Simulation summary

GLLB-SC predicts that zinc-blende silver(I) chloride (uniaxial strain ∥ [110]: +3%, transverse dimensions constant) has a calculated lowest direct bandgap of 3.193 eV. Experiment gives unstrained AgCl (Fm-3m) a smallest direct gap of 5.15 eV.
r2SCAN meta-GGA predicts that Sc3InGa2N6 (space group P3m1) (-3.6% biaxial strain in the (0001) plane) has an energy difference ΔE with respect to the unstrained lattice of 48.41 meV atom⁻¹ and an avg. in-plane stress (+ = tension) of -20.98 GPa.
DFT (PBEsol) predicts that Sc2InGaSe6 (space group R3) (remark: without LO-TO splitting) has a highest optical phonon frequency at Γ of 249 cm-1.
rev-vdW-DF2 predicts that W2MoReS8 (space group P-6m2) (at 0.5 GPa) has a cell volume per atom of 17.7 A^3/atom.
PET-OMat-S (machine-learned potential) predicts that CdZn2PSb (space group P4mm) has a cell volume per atom of 23.7 A^3/atom.
DFT (PBE) gives AgHV2O6 (space group R3) a hole effective mass (harmonic mean over directions) of 1.679 mₑ.
PET-MAD-S 1.6 (machine-learned potential) gives alpha-Ti (space group P63/mmc) (+0.8% biaxial strain in the (0001) plane) a cell volume per atom of 17.6 A^3/atom. When unstrained Ti (P63/mmc) is measured, the volume is 17.66 Å³/atom (diffraction).
DFT (PBE) predicts that CoSnH3 (space group Cmcm) (uniaxially strained by +3% along [001]) has a density of states N(E) averaged over approximately EF ± 0.2 eV of 0.402 states/eV per atom.
PET-MAD-S 1.6+D3(BJ) (machine-learned potential) predicts that ordered WS1.75Se0.25 (space group P3m1) (under biaxial strain of -1% in the (0001) plane) has an energy difference ΔE with respect to the unstrained lattice of 3.670 meV atom⁻¹ and an avg. in-plane stress (+ = tension) of -3.227 GPa.
rev-vdW-DF2 gives Pb4C3Ge (space group P3m1) a cell volume per atom of 22.0 A^3/atom.
DFT-LDA predicts that A15 trivanadium silicide (space group Pm-3n) (at 8 GPa) has a cell volume per atom of 11.9 A^3/atom. Experimentally, V3Si (Pm-3n) at ambient pressure has a volume of 13.15 Å³/atom (diffraction).
SevenNet-l3i5 (machine-learned potential) predicts that RuPtCu2Al8 (space group C2) (-0.5% biaxial strain in the (001) plane) has an energy difference ΔE with respect to the unstrained lattice of 0.269 meV atom⁻¹ and an avg. in-plane stress (+ = tension) of -0.562 GPa.
PBE+D3(BJ) gives WSSe (space group P-3m1) (uniaxially strained by +1% along [11-20]) a cell parameter a of 3.219 Å, a lattice parameter c of 12.45 Å, a crystallographic density Dx of 8.710 g/cc, an average nearest-neighbor distance ⟨dNN⟩ of 2.450 Å, a minimum first-shell distance around W of 2.411 Å and a longest W bond length in the first coordination shell of 2.536 Å.
HSE06@PBE gives LaLuTa2O8 (space group C2) a calculated lowest direct bandgap of 5.999 eV.
DFT (PBEsol) predicts that FeSb2 (space group Pnnm) (remark: doubtful) has a density of states N(E) averaged over approximately EF ± 0.2 eV of 0.455 states/eV per atom.
DFT (PBE) predicts that ordered Ge0.125Si0.875 (space group P-43m) has a calculated lowest direct bandgap of 0.418 eV.
DFT (PBEsol) gives ordered Ga0.75Al0.25N (space group Amm2) (uniaxially strained by -1% along [010]) a cell volume per atom of 11.1 A^3/atom.
DFT-LDA predicts that Sn3C6Si (space group R3m) has a cell volume per atom of 12.8 A^3/atom.
DFT (PBE) gives Si3Ge2Sn (space group P3m1) a cell volume per atom of 23.9 A^3/atom.
PET-MAD-S 1.6 (machine-learned potential) gives TaWGe2Si2 (space group C2/m) a cell volume per atom of 14.7 A^3/atom.
MACE-MPA-0 (machine-learned potential) gives Hf2PbSiO8 (space group I-4m2) an E_form of -2.69 eV/atom.
DFT-LDA gives HfTi3N4Cl4 (space group Cmm2) an electron effective mass of 0.40 mₑ.
PBE+U predicts that Gd3FeO6 (space group Cmc21) has a cell parameter a of 9.059 Å, a cell parameter along the b axis of 11.37 Å and a lattice parameter c of 5.557 Å.
DFT (PBEsol) gives Cd3SSe2 (space group R3) (under biaxial strain of +2% in the (0001) plane) a hole effective mass (harmonic mean over directions) of 0.191 mₑ, an energy difference ΔE with respect to the unstrained lattice of 5.171 meV atom⁻¹ and an avg. in-plane stress (+ = tension) of 1.663 GPa.